Relaxed structures from a DFT study of Y on Si's site in Si3N4 (P31c)

They can include metastable forms and reference structures, such as a clean host or a free molecule. Learned potentials proposed many of the starting structures, and made any amorphous part.

A periodic cell (N96Si71Y, charge -2, atomic moments summing to 0.5 μB), relaxed in r2SCAN with forces of up to 0.16 eV/Å left:
168
Lattice="0 13.4278 0 11.6288 6.7139 0 -3.8763 6.7139 -11.2395" pbc="T T T"
Si 7.575 19.645 -11.237
Si 2.517 23.588 -11.228
N -2.726 8.898 -11.035
N 1.253 11.331 -11.008
N 5.276 13.38 -11.023
N 1.208 15.571 -11.021
N -2.616 17.987 -11.025
N 4.917 18.139 -10.982
N 1.422 20.122 -11.018
N 5.064 22.28 -11.019
N -2.437 13.571 -10.948
N 2.719 9.362 -9.694
N -1.651 11.136 -9.711
N 2.848 13.132 -9.703
N -1.143 16.06 -9.72
N 2.156 17.834 -9.694
N -1.027 19.826 -9.709
N 6.718 19.829 -9.706
N 6.052 24.537 -9.712
Si 1.32 12.32 -9.585
Si -1.627 12.876 -9.588
Si 6.114 12.856 -9.601
N 0.009 13.443 -9.573
N 7.761 13.372 -9.591
Si 0.322 15.14 -9.591
Si 8.03 15.084 -9.574
Si -2.557 18.997 -9.615
Si 5.155 19.031 -9.6
Si 2.24 19.571 -9.586
Si 4.179 21.86 -9.585
N 3.848 20.187 -9.539
N 6.682 15.996 -9.295
N 0.022 8.956 -8.758
N 7.738 22.369 -8.756
N 3.876 15.678 -8.704
Si -1.34 9.98 -8.453
Si -2.318 16.305 -8.472
Si -0.238 7.274 -8.429
Si 1.574 9.617 -8.426
Si 3.659 13.986 -8.423
Si 2.526 16.712 -8.419
Si 7.522 20.677 -8.434
Si 6.396 23.415 -8.439
Si 5.444 16.341 -8.298
N -2.54 8.76 -8.24
N 1.208 11.302 -8.202
N -2.465 13.436 -8.193
N 5.286 13.427 -8.192
N 1.245 15.549 -8.202
N -2.668 17.99 -8.225
N 5.057 18.04 -8.174
N 1.406 20.164 -8.2
N 5.116 22.267 -8.201
N -1.691 15.739 -6.957
N -1.023 7.017 -6.885
N 2.175 9.033 -6.896
N -1.169 10.799 -6.91
N 6.587 10.808 -6.905
N 2.839 13.727 -6.893
N 2.709 17.532 -6.882
N 6.717 20.447 -6.896
Si 2.233 7.299 -6.781
Si 0.297 11.728 -6.786
Si 8.051 11.741 -6.817
N -0.011 13.431 -6.776
N 7.736 13.441 -6.8
Si -1.644 14.008 -6.778
Si 6.097 14.011 -6.769
Si 9.073 14.543 -6.799
Si 1.312 14.552 -6.779
Si 4.174 18.457 -6.764
N 3.862 20.158 -6.753
Si 5.188 21.266 -6.784
N 5.922 15.727 -6.734
N 0.021 17.929 -5.997
N 3.863 11.185 -5.935
N 7.731 17.885 -5.916
Si -1.338 16.909 -5.738
Si -0.213 6.168 -5.617
Si 2.511 10.158 -5.623
Si 5.44 10.54 -5.627
Si 3.64 12.871 -5.614
Si 6.368 16.867 -5.556
Si 1.566 17.244 -5.617
Si 9.313 17.232 -5.635
Si 7.515 19.58 -5.618
N 1.42 6.708 -5.383
N 5.08 8.852 -5.402
N 1.234 11.319 -5.403
N 9.006 11.339 -5.449
N 5.288 13.369 -5.391
N 8.943 15.549 -5.411
N 1.208 15.56 -5.396
N 5.095 18.035 -5.372
N 9.159 20.107 -5.397
N -1.178 16.078 -4.264
N -1.022 6.387 -4.079
N 2.712 9.32 -4.108
N 6.051 11.104 -4.092
N 2.828 13.12 -4.083
N 2.165 17.828 -4.08
N 9.974 17.783 -4.123
N 6.698 19.827 -4.099
Si 2.236 6.134 -3.959
N 3.863 6.711 -3.957
Si 4.181 8.408 -3.982
Si 1.288 12.312 -3.972
Si 9.065 12.292 -3.99
Si 6.113 12.836 -3.969
N -0.041 13.427 -3.972
N 7.745 13.418 -3.993
Si 0.255 15.142 -3.977
Si 8.061 15.12 -3.976
N 6.603 16.057 -4.034
Si 5.181 19.025 -3.965
Si 9.962 19.515 -3.96
N 7.68 8.893 -3.242
N 3.88 15.667 -3.151
N 0.006 8.93 -3.14
Si 9.254 9.558 -3.035
Si 7.544 7.201 -2.809
Si -0.223 7.25 -2.794
Si 1.576 9.583 -2.831
Si 6.382 9.955 -2.834
Si 3.639 13.987 -2.811
Si 5.44 16.324 -2.788
Si 2.522 16.687 -2.814
Si 10.285 16.679 -2.824
N 1.428 6.742 -2.571
N 5.085 8.826 -2.587
N 8.915 11.249 -2.631
N 1.215 11.26 -2.614
N 5.282 13.448 -2.592
N 1.244 15.529 -2.612
N 9 15.535 -2.601
N 5.105 18.015 -2.581
N 9.089 19.916 -2.557
N 10.016 8.754 -1.84
N 2.793 4.041 -1.282
N 6.712 7.025 -1.276
N 2.214 9.036 -1.304
N 6.569 10.79 -1.312
N 2.849 13.762 -1.267
N 10.597 13.775 -1.265
N 6.025 15.747 -1.253
N 10.484 17.477 -1.279
Si 4.207 5.012 -1.163
Si 10.048 7.238 -1.182
Si 5.186 7.838 -1.167
Si 0.336 11.674 -1.176
Si 8.03 11.738 -1.175
N 0.05 13.341 -1.198
N 7.726 13.456 -1.221
Si 6.107 14.016 -1.17
Si 1.282 14.547 -1.163
Si 9.056 14.554 -1.167
N 3.876 6.71 -1.15
Si 2.252 7.309 -1.145
N 0.23 4.683 -0.481
N 3.884 11.2 -0.326
N 7.741 17.892 -0.322
Y 10.334 9.916 -0.119
Si 1.609 3.867 -0.019
Si 7.525 6.154 -0.005
Si 2.55 10.148 -0.019
Si 5.454 10.544 -0.006
Si 3.655 12.886 -0.004
Si 9.319 17.251 -0.008

A periodic cell (N96Si71Y, charge -5), relaxed in r2SCAN:
168
Lattice="0 13.4278 0 11.6288 6.7139 0 -3.8763 6.7139 -11.2395" pbc="T T T"
Si -0.238 19.658 -11.232
Si 7.526 19.679 -11.237
Si 2.508 23.663 -11.22
Si 5.473 24 -11.211
N -2.777 8.891 -11.058
N 5.313 13.413 -11.071
N 4.783 18.381 -11.071
N 1.24 11.388 -11.006
N -2.457 13.566 -10.962
N 1.117 15.602 -11.013
N -2.576 18.008 -11.022
N 5.142 22.341 -10.957
N 1.254 20.414 -10.855
N 2.72 9.427 -9.692
N -1.696 11.136 -9.719
N 2.848 13.158 -9.706
N -1.159 16.097 -9.707
N -1.067 19.85 -9.694
N 6.686 19.874 -9.702
N 6.082 24.59 -9.682
Si 1.307 12.358 -9.58
Si -1.65 12.881 -9.598
Si 6.124 12.906 -9.611
N 7.759 13.437 -9.62
N -0.021 13.456 -9.551
Si 0.301 15.168 -9.591
Si 8.005 15.16 -9.583
N 2.081 17.828 -9.585
Si -2.574 19.025 -9.609
Si 5.091 19.103 -9.628
Si 2.206 19.568 -9.646
Si 4.172 21.904 -9.578
N 6.558 15.98 -9.546
N 3.795 20.253 -9.468
N -0.004 8.97 -8.739
N 3.847 15.691 -8.684
N 7.719 22.394 -8.742
Si -2.34 16.34 -8.481
Si -0.222 7.271 -8.437
Si 1.561 9.627 -8.427
Si -1.363 9.995 -8.45
Si 3.654 13.996 -8.406
Si 5.44 16.34 -8.371
Si 2.488 16.715 -8.38
Si 7.5 20.702 -8.434
Si 6.389 23.455 -8.392
N -2.615 8.824 -8.222
N 1.189 11.314 -8.208
N -2.489 13.443 -8.205
N 5.291 13.475 -8.235
N 1.223 15.532 -8.182
N -2.713 18.015 -8.226
N 5.066 18.05 -8.213
N 1.397 20.154 -8.186
N 5.105 22.308 -8.183
N -1.702 15.743 -6.985
N -1.034 7.028 -6.898
N 2.178 9.035 -6.902
N -1.177 10.802 -6.91
N 2.816 13.683 -6.906
N 6.709 20.457 -6.894
Si 2.239 7.29 -6.798
N 6.591 10.821 -6.846
Si 0.295 11.725 -6.777
Si 8.053 11.757 -6.772
N -0.027 13.427 -6.759
N 7.733 13.443 -6.8
Si -1.655 14.017 -6.796
Si 1.32 14.527 -6.784
Si 9.05 14.54 -6.797
N 6.012 15.744 -6.829
N 2.726 17.524 -6.849
Si 4.188 18.452 -6.789
Si 5.179 21.298 -6.774
Si 6.07 13.991 -6.728
N 3.876 20.158 -6.748
N 0.035 17.911 -5.984
N 3.867 11.185 -5.884
N 7.737 17.867 -5.928
Si -1.328 16.883 -5.742
Si -0.213 6.168 -5.629
Si 2.531 10.152 -5.617
Si 3.718 12.899 -5.598
Si 6.377 16.833 -5.574
Si 1.582 17.234 -5.602
Si 9.308 17.197 -5.637
Si 7.503 19.557 -5.64
Si 5.459 10.611 -5.519
N 9.06 11.342 -5.462
N 1.422 6.71 -5.397
N 5.075 8.873 -5.397
N 1.232 11.294 -5.402
N 5.284 13.383 -5.42
N 1.266 15.539 -5.399
N 8.932 15.524 -5.395
N 5.098 18.002 -5.399
N 9.154 20.08 -5.427
N -1.153 15.922 -4.352
N 10.01 17.759 -4.158
N -0.967 6.406 -4.088
N 2.711 9.305 -4.1
N 2.835 13.121 -4.082
N 2.138 17.834 -4.06
N 6.678 19.755 -4.124
Si 2.215 6.14 -3.964
N 3.841 6.691 -3.991
Si 4.187 8.385 -3.996
Si 1.324 12.294 -3.979
N -0.02 13.386 -3.971
Si 0.294 15.094 -4.015
N 6.597 16.035 -4.039
Si 5.146 18.998 -3.995
Si 9.985 19.477 -4.027
N 6.088 10.997 -3.947
Si 9.174 12.202 -3.915
N 7.861 13.348 -3.877
Si 8.053 15.051 -3.941
N 7.776 8.734 -3.391
N 3.848 15.677 -3.161
N 0.019 8.951 -3.123
Si 9.328 9.448 -3.082
Si 6.525 12.469 -3.102
Si 7.526 7.121 -2.846
Si -0.223 7.27 -2.791
Si 1.594 9.585 -2.815
Si 6.51 9.744 -2.786
Si 3.669 13.981 -2.824
Si 5.411 16.325 -2.805
Si 2.501 16.688 -2.804
Si 10.293 16.692 -2.82
N 9.208 11.075 -2.692
N 1.433 6.765 -2.563
N 5.119 8.705 -2.631
N 1.238 11.265 -2.605
N 1.215 15.536 -2.624
N 8.996 15.598 -2.594
N 5.045 18.018 -2.604
N 9.064 19.783 -2.622
N 5.282 13.542 -2.483
N 10.061 8.624 -1.825
N 2.741 4.055 -1.266
N 6.714 6.98 -1.292
Si 9.995 7.07 -1.334
N 2.238 9.062 -1.288
N 2.809 13.775 -1.286
N 10.584 13.828 -1.268
N 10.501 17.501 -1.27
Si 4.175 5.023 -1.167
N 6.854 10.047 -1.16
Si 0.372 11.667 -1.163
N 0.025 13.327 -1.177
Si 1.255 14.551 -1.186
N 5.925 15.88 -1.225
N 3.871 6.717 -1.14
Si 2.263 7.331 -1.138
Si 5.204 7.869 -1.132
Si 9.037 14.63 -1.136
Si 7.359 11.881 -1.013
N 7.637 13.751 -1.046
Si 6.02 14.165 -1.021
N 0.134 4.683 -0.432
Y 10.005 10.14 -0.335
N 3.953 11.267 -0.342
N 7.768 17.93 -0.288
Si 5.635 10.662 -0.053
Si 1.527 3.869 -0.023
Si 7.535 6.189 -0.001
Si 2.647 10.192 -0.016

A periodic cell (N48Si35Y, charge -3), relaxed in r2SCAN with forces of up to 0.30 eV/Å left:
84
Lattice="3.8763 -6.7139 5.6197 -7.7525 0 5.6197 -3.8763 -6.7139 -5.6197" pbc="T T T"
Si -5.454 -7.001 -3.964
N -3.689 -6.93 -4.016
Si -3.505 -5.245 -3.917
N -2.606 -8.946 -2.567
N -2.603 -4.594 -2.61
N -6.444 -6.851 -2.485
N -5.025 -9.338 -1.315
N -3.916 -6.637 -1.267
N -1.042 -6.36 -1.279
N -5.625 -4.346 -1.257
N -1.159 -2.637 -1.28
Si -3.588 -8.356 -1.215
N -8.813 -6.371 -1.242
Si -5.551 -6.069 -1.21
Si -2.578 -5.551 -1.161
Si -6.138 -9.585 -0.013
Si -7.935 -7.252 -0.026
Si -0.233 -7.218 0.008
Si -5.278 -3.248 -0.014
Si -2.319 -2.817 0.031
Y -1.388 -10.225 0.14
N -2.838 -8.616 0.216
N -6.319 -6.691 0.227
N -2.676 -4.534 0.22
N -5.589 -9.007 1.543
N -8.701 -7.097 1.542
N -1.095 -6.98 1.509
N -5.048 -4.055 1.518
N -1.686 -2.238 1.529
Si -10.188 -7.995 1.643
Si -5.501 -7.264 1.647
Si -3.579 -4.979 1.636
Si -2.608 -7.85 1.678
N -3.912 -6.64 1.69
N -1.303 -11.86 1.79
N -0.043 -4.509 2.42
N -3.832 -11.166 2.478
N -7.749 -4.488 2.476
Si -2.131 -10.439 2.691
Si 1.554 -3.917 2.708
Si -4.096 -12.838 2.832
Si -5.162 -10.146 2.814
Si -7.968 -6.179 2.818
Si -0.263 -6.2 2.787
Si -6.185 -3.816 2.773
Si -9.096 -3.438 2.793
Si -1.365 -3.405 2.755
N -6.484 -11.314 3.018
N 1.295 -6.938 2.983
N -2.655 -4.561 3.027
N -6.546 -2.14 3.023
N -2.843 -8.738 3.103
N -6.332 -6.688 3.05
N 2.24 -4.715 3.98
N -1.052 -6.386 4.343
Si 2.208 -6.324 4.321
N -5.537 -4.383 4.278
N -5.031 -9.382 4.38
Si -2.578 -5.566 4.443
Si -6.495 -12.307 4.451
Si -3.63 -8.378 4.507
N -3.914 -6.659 4.54
Si -5.523 -6.099 4.464
Si -7.42 -1.751 4.47
N -7.601 -8.785 5.22
N -0.045 -8.946 5.31
N -3.83 -2.22 5.25
Si -5.151 -3.282 5.539
Si -6.199 -9.593 5.614
Si -0.248 -7.263 5.62
N 1.404 -6.825 5.747
N -6.667 -11.279 5.846
N -2.653 -4.555 5.833
N -6.447 -2.196 5.802
N -2.662 -8.787 5.872
N -6.349 -6.596 5.878
N -5.495 -9.045 7.113
N -5.012 -4.08 7.057
Si -5.535 -7.309 7.223
N -1.054 -6.979 7.157
Si -2.573 -7.805 7.283
N -3.905 -6.694 7.301
Si -3.56 -4.992 7.265
N -3.875 -6.792 10.063

A periodic cell (N48Si35Y, charge -3), relaxed in r2SCAN with forces of up to 0.15 eV/Å left:
84
Lattice="3.8763 -6.7139 5.6197 -7.7525 0 5.6197 -3.8763 -6.7139 -5.6197" pbc="T T T"
N -3.825 -6.775 -3.946
N -2.531 -9.006 -2.614
N -6.35 -6.681 -2.567
N -2.58 -4.599 -2.592
N -5.009 -9.454 -1.253
N -8.822 -6.403 -1.275
N -0.996 -6.357 -1.273
N -1.12 -2.664 -1.264
N -3.959 -6.56 -1.183
Si -2.55 -5.586 -1.165
N -5.656 -4.301 -1.208
Si -5.587 -6.009 -1.133
Si -4.161 -8.149 -0.476
Y -1.413 -10.044 -0.264
Si -6.168 -9.6 0.042
Si -7.994 -7.204 0.026
Si -0.15 -7.188 -0.008
Si -5.21 -3.226 0.026
Si -2.267 -2.893 0.026
N -2.639 -4.565 0.232
N -6.487 -6.456 0.272
N -2.804 -8.618 0.35
Si -5.428 -7.375 1.398
N -0.997 -7.017 1.523
N -4.983 -4.033 1.536
N -8.797 -7.018 1.553
N -1.651 -2.313 1.556
Si 0.295 -11.767 1.704
N -1.156 -10.947 1.742
N -5.785 -9.104 1.685
Si -10.271 -7.946 1.731
Si -2.543 -7.746 1.72
Si -3.532 -4.973 1.674
Si -1.592 -0.568 1.678
N -3.855 -6.62 1.786
N 0.009 -4.569 2.37
N -3.883 -11.164 2.51
N -7.715 -4.492 2.487
Si 1.588 -3.904 2.609
Si -4.106 -12.848 2.83
Si -2.304 -10.492 2.849
Si -7.908 -6.2 2.799
Si -0.186 -6.229 2.802
Si -6.151 -3.844 2.779
Si -9.06 -3.466 2.805
Si -1.242 -3.464 2.819
Si -5.269 -10.186 2.866
N -6.514 -11.381 3.038
N 1.333 -7.026 3.02
N -6.267 -6.706 2.975
N -2.58 -4.577 3.04
N -6.514 -2.159 3.025
N -2.617 -8.797 3.085
N 2.29 -4.782 3.852
Si 2.247 -6.347 4.325
N -5.491 -4.391 4.276
N -4.938 -9.418 4.391
N -0.993 -6.395 4.353
Si -5.472 -6.138 4.398
Si -6.496 -12.347 4.463
Si -3.535 -8.413 4.48
N -3.841 -6.715 4.498
Si -2.531 -5.575 4.454
Si -7.387 -1.772 4.472
N -7.503 -8.748 5.178
N 0.037 -8.936 5.331
N -3.829 -2.172 5.27
Si -5.151 -3.251 5.536
Si -6.143 -9.604 5.615
Si -0.192 -7.251 5.636
N -6.662 -11.282 5.818
N 1.46 -6.744 5.834
N -2.641 -4.593 5.846
N -6.449 -2.145 5.825
N -2.594 -8.78 5.871
N -6.271 -6.59 5.874
N -4.989 -4.131 6.983
N -5.47 -9.074 7.122
Si -5.5 -7.336 7.227
N -1.012 -7.001 7.165
Si -2.544 -7.821 7.295
N -3.876 -6.731 7.306
Si -3.569 -5.027 7.253
N -3.862 -6.828 10.094

A periodic cell (N96Si71Y, charge -3), relaxed in r2SCAN with forces of up to 0.23 eV/Å left:
168
Lattice="0 13.4278 0 11.6288 6.7139 0 -3.8763 6.7139 -11.2395" pbc="T T T"
Si 1.547 17.255 -11.203
Si 7.567 19.692 -11.23
N -2.813 8.897 -11.072
N 5.295 13.406 -11.066
N 1.251 11.353 -11.021
N -2.433 13.589 -10.951
N 1.152 15.554 -11.028
N -2.629 17.994 -11.022
N 1.246 20.403 -10.991
N 5.074 22.294 -11.014
N 4.954 18.267 -10.889
Si 2.31 19.475 -9.856
N 2.723 9.395 -9.712
N -1.674 11.127 -9.722
N 2.849 13.138 -9.706
N -1.143 16.079 -9.717
N -1.076 19.855 -9.719
N 6.762 19.873 -9.677
N 6.062 24.558 -9.718
Si 1.316 12.319 -9.588
Si -1.633 12.871 -9.598
Si 6.113 12.875 -9.621
N -0.002 13.43 -9.572
N 7.747 13.418 -9.617
Si 0.305 15.131 -9.584
Si 8.012 15.137 -9.57
N 1.942 17.744 -9.565
Si -2.577 19.019 -9.616
Si 4.177 21.884 -9.573
N 6.565 15.949 -9.515
Si 5.206 19.11 -9.494
N 3.884 20.233 -9.443
N 0.002 8.947 -8.759
N 3.845 15.687 -8.688
N 7.746 22.4 -8.746
Si -0.178 7.237 -8.466
Si -1.346 9.977 -8.458
Si -2.31 16.333 -8.472
Si 1.567 9.594 -8.445
Si 3.651 13.992 -8.419
Si 5.433 16.334 -8.368
Si 2.46 16.683 -8.367
Si 7.549 20.716 -8.416
Si 6.4 23.441 -8.426
N 1.451 20.139 -8.291
N -2.605 8.814 -8.229
N 1.202 11.288 -8.214
N -2.452 13.443 -8.198
N 5.283 13.437 -8.213
N 1.232 15.471 -8.179
N -2.684 18.01 -8.231
N 5.118 22.306 -8.19
N 5.112 18.034 -8.135
N -1.684 15.736 -6.969
N -1.013 7.01 -6.92
Si 2.235 7.253 -6.859
N 2.188 9.01 -6.92
N -1.173 10.789 -6.919
N 6.592 10.822 -6.889
N 2.852 13.696 -6.888
N 6.723 20.461 -6.899
Si 0.3 11.701 -6.79
Si 8.067 11.738 -6.797
N -0.009 13.4 -6.756
N 7.744 13.434 -6.809
Si -1.629 14.008 -6.789
Si 6.108 13.997 -6.78
Si 1.32 14.507 -6.763
Si 9.083 14.53 -6.814
N 5.983 15.72 -6.814
N 2.717 17.503 -6.848
Si 4.175 18.435 -6.758
Si 5.182 21.272 -6.791
N 3.879 20.138 -6.739
N 0.016 17.903 -5.972
N 3.879 11.168 -5.923
N 7.732 17.875 -5.931
Si -1.344 16.881 -5.719
Si 9.309 17.204 -5.651
Si -0.225 6.16 -5.627
Si 2.526 10.127 -5.639
Si 5.46 10.534 -5.6
Si 3.663 12.85 -5.612
Si 6.372 16.848 -5.589
Si 1.563 17.23 -5.601
Si 7.51 19.569 -5.639
N 9.024 11.329 -5.454
N 1.42 6.693 -5.425
N 5.088 8.847 -5.401
N 1.243 11.287 -5.413
N 5.309 13.361 -5.389
N 1.239 15.532 -5.394
N 8.942 15.526 -5.42
N 5.088 17.997 -5.37
N 9.158 20.09 -5.425
N -1.182 15.954 -4.301
N 9.987 17.755 -4.153
N -1.023 6.402 -4.09
N 2.716 9.315 -4.108
N 6.069 11.093 -4.06
N 2.826 13.106 -4.098
N 6.592 16.027 -4.069
N 2.15 17.834 -4.069
N 6.674 19.804 -4.13
Si 2.219 6.148 -3.981
N 3.851 6.713 -3.971
Si 4.194 8.406 -3.982
Si 1.298 12.281 -3.985
N -0.036 13.386 -3.971
N 7.771 13.377 -3.967
Si 0.266 15.1 -4.008
Si 8.063 15.082 -3.981
Si 5.155 19.018 -3.989
Si 9.967 19.477 -4.02
Si 9.096 12.203 -3.915
Si 6.136 12.826 -3.94
N 7.71 8.838 -3.275
N 3.855 15.668 -3.169
N 0.008 8.933 -3.136
Si 9.291 9.508 -3.036
Si -0.237 7.249 -2.801
Si 7.504 7.178 -2.846
Si 1.58 9.579 -2.832
Si 6.463 9.938 -2.806
Si 3.614 13.986 -2.824
Si 5.42 16.342 -2.832
Si 2.503 16.687 -2.816
Si 10.28 16.668 -2.834
N 9.077 11.127 -2.651
N 1.424 6.759 -2.58
N 5.12 8.811 -2.604
N 1.216 11.258 -2.611
N 5.258 13.469 -2.592
N 1.212 15.535 -2.63
N 8.988 15.544 -2.61
N 5.071 18.024 -2.604
N 9.035 19.824 -2.632
N 10.015 8.643 -1.801
N 2.776 4.024 -1.273
N 6.708 7.017 -1.288
Si 9.967 7.079 -1.33
N 2.223 9.052 -1.301
N 6.587 10.67 -1.254
N 2.772 13.755 -1.307
N 10.586 13.802 -1.261
N 6.003 15.836 -1.293
N 10.476 17.483 -1.292
Si 4.19 5.01 -1.173
N 3.867 6.706 -1.165
Si 2.253 7.322 -1.154
Si 5.178 7.842 -1.175
Si 0.334 11.662 -1.175
N -0.005 13.328 -1.182
N 7.638 13.564 -1.199
Si 6.018 14.122 -1.157
Si 1.226 14.547 -1.197
Si 9.025 14.557 -1.17
N 0.225 4.724 -0.472
Si 7.454 11.981 -0.476
Y 10.199 10.117 -0.303
N 3.878 11.256 -0.331
N 7.755 17.918 -0.316
Si 1.576 3.865 -0.026
Si 7.523 6.174 -0.008
Si 2.566 10.177 -0.017
Si 3.612 12.954 -0.009
Si 6.394 16.906 -0.003
Si 9.323 17.25 -0.006

A periodic cell (N48Si35Y, charge -3), relaxed in r2SCAN with forces of up to 0.18 eV/Å left:
84
Lattice="3.8763 -6.7139 5.6197 -7.7525 0 5.6197 -3.8763 -6.7139 -5.6197" pbc="T T T"
N -3.886 -6.711 -3.983
N -2.792 -8.809 -2.609
N -6.386 -6.653 -2.587
N -2.56 -4.641 -2.573
N -5.128 -9.325 -1.29
N -1.149 -2.728 -1.267
Si -3.656 -8.38 -1.166
N -3.941 -6.65 -1.188
N -8.837 -6.371 -1.244
N -1.037 -6.383 -1.25
Si -5.564 -6.091 -1.163
N -5.64 -4.357 -1.161
Si -2.577 -5.594 -1.142
Y -1.409 -10.312 -0.286
Si -6.238 -9.63 0.032
Si -0.204 -7.262 0.001
Si -8.021 -7.239 -0.01
Si -5.232 -3.219 0.038
Si -2.325 -2.886 -0.002
N -2.835 -8.702 0.237
N -6.366 -6.721 0.231
N -2.714 -4.563 0.235
N -5.591 -9.012 1.546
N -8.808 -7.037 1.549
N -1.061 -7.029 1.518
N -5.03 -4.055 1.545
N -1.766 -2.247 1.52
Si -10.352 -7.856 1.626
Si -2.603 -7.821 1.621
Si -5.533 -7.282 1.647
Si -1.663 -0.492 1.63
Si 0.339 -11.735 1.699
N -3.922 -6.673 1.7
Si -3.595 -5 1.668
N -1.065 -10.872 1.805
N -0.196 -4.476 2.29
N -3.76 -11.126 2.464
N -7.733 -4.503 2.471
Si -4.192 -12.77 2.839
Si -5.124 -10.142 2.783
Si -8.003 -6.181 2.824
Si -0.278 -6.14 2.784
Si -6.17 -3.848 2.805
Si -9.082 -3.474 2.789
Si -1.45 -3.411 2.789
N -6.193 -11.44 2.901
Si -2.231 -10.487 2.887
Si 1.355 -3.871 2.868
N 1.331 -6.795 2.992
N -6.35 -6.693 3.044
N -6.52 -2.183 3.023
N -2.637 -8.792 3.058
N -2.725 -4.564 3.069
N -8.306 -11.655 3.823
N -4.965 -9.368 4.349
N -1.066 -6.338 4.346
Si 2.381 -6.312 4.279
N -5.571 -4.405 4.337
Si -6.664 -12.281 4.403
Si -3.547 -8.394 4.468
N -3.897 -6.708 4.486
Si -5.521 -6.131 4.471
Si -2.62 -5.536 4.523
Si -7.392 -1.884 4.491
N -7.587 -8.818 5.162
N -0.002 -8.898 5.294
N -3.907 -2.219 5.335
Si -6.169 -9.605 5.595
Si -0.217 -7.185 5.606
Si -5.204 -3.319 5.661
N 1.44 -6.617 5.765
N -6.564 -11.283 5.865
N -2.624 -8.777 5.868
N -6.333 -6.642 5.879
N -2.809 -4.564 5.905
N -6.502 -2.215 5.884
N -5.535 -9.051 7.14
N -1.021 -6.991 7.149
Si -5.523 -7.314 7.241
N -5.159 -4.076 7.18
Si -2.564 -7.8 7.299
N -3.907 -6.73 7.33
Si -3.752 -4.981 7.592
N -3.825 -7.003 10.184

A periodic cell (N48Si35Y, charge -5), relaxed in r2SCAN with forces of up to 0.25 eV/Å left:
84
Lattice="3.8763 -6.7139 5.6197 -7.7525 0 5.6197 -3.8763 -6.7139 -5.6197" pbc="T T T"
Si -5.451 -6.937 -3.982
N -3.698 -6.905 -4.002
Si -3.509 -5.223 -3.903
N -2.605 -8.922 -2.556
N -2.606 -4.636 -2.568
N -6.43 -6.812 -2.496
N -5.029 -9.305 -1.313
N -1.076 -6.393 -1.268
N -5.661 -4.312 -1.25
Si -3.586 -8.346 -1.186
N -3.939 -6.632 -1.248
N -8.805 -6.349 -1.243
Si -5.558 -6.036 -1.204
N -1.134 -2.653 -1.225
Si -2.591 -5.574 -1.13
Si -6.133 -9.557 0.001
Si -7.935 -7.223 -0.014
Si -0.221 -7.16 0.05
Si -5.308 -3.205 -0.01
Si -2.316 -2.81 0.054
Y -1.344 -10.169 0.199
N -2.848 -8.609 0.242
N -6.317 -6.67 0.239
N -2.68 -4.527 0.228
N -1.115 -6.985 1.548
N -5.045 -4.036 1.517
N -1.687 -2.204 1.535
N -5.602 -8.991 1.564
N -8.706 -7.069 1.554
Si -10.195 -7.969 1.658
Si -5.485 -7.249 1.669
N -3.904 -6.629 1.684
Si -3.575 -4.973 1.651
N -1.29 -11.765 1.815
Si -2.613 -7.926 1.774
N -3.83 -11.183 2.393
N -0.026 -4.477 2.423
N -7.74 -4.492 2.534
Si -2.243 -10.329 2.742
Si 1.573 -3.904 2.725
Si -1.343 -3.373 2.749
Si -4.092 -12.828 2.821
Si -5.148 -10.177 2.815
Si -0.179 -6.205 2.753
Si -6.179 -3.785 2.779
N 1.389 -6.914 2.862
Si -7.963 -6.182 2.857
Si -9.111 -3.475 2.872
N -6.489 -11.33 2.987
N -2.629 -4.506 3.009
N -6.534 -2.113 3.042
N -6.324 -6.684 3.073
N -3.067 -8.705 3.239
N 2.219 -4.663 4.04
Si 2.219 -6.312 4.234
N -1.006 -6.352 4.322
N -5.528 -4.32 4.271
Si -6.495 -12.266 4.449
N -4.999 -9.717 4.424
Si -2.537 -5.517 4.416
N -3.889 -6.506 4.481
Si -5.521 -6.05 4.498
Si -7.418 -1.725 4.476
Si -3.958 -8.304 4.765
N -0.038 -8.934 5.305
N -7.544 -8.727 5.277
N -3.825 -2.187 5.262
Si -5.148 -3.254 5.546
Si -0.227 -7.24 5.598
Si -6.136 -9.565 5.655
N 1.429 -6.795 5.717
N -2.611 -4.52 5.83
N -6.436 -2.157 5.815
N -6.711 -11.276 5.862
N -2.665 -8.768 5.909
N -6.47 -6.335 5.902
Si -5.414 -7.424 6.882
N -4.986 -4.038 7.069
N -5.591 -9.151 7.245
N -1.013 -6.988 7.156
Si -3.548 -4.994 7.237
Si -2.549 -7.783 7.289
N -3.854 -6.67 7.294
N -3.866 -6.772 10.059
